Calculated properties

When Sn2Ta2O7 (Fd-3m) is measured, the volume is 13.04 Å³/atom (diffraction). Sn2Ta2O7 (Fd-3m, No. 227) was studied in optB86b-vdW, where its volume per atom equals 13.8 Å^3/atom.
In the lab, Fe3O4 (Fd-3m) shows a volume of 10.57 Å³/atom (diffraction). inverse spinel Fe3O4 was studied in LAK, where its volume per atom equals 10.8 Å^3/atom.
Within PBE+D3, RuGa2 (Fddd) is found to have a volume per atom of 14.0 Å^3/atom.
In the lab, Ti2CS (P63/mmc) shows a volume of 12.49 Å³/atom (diffraction). H-phase Ti2CS was studied in r2SCAN+rVV10, where its volume per atom equals 12.4 Å^3/atom.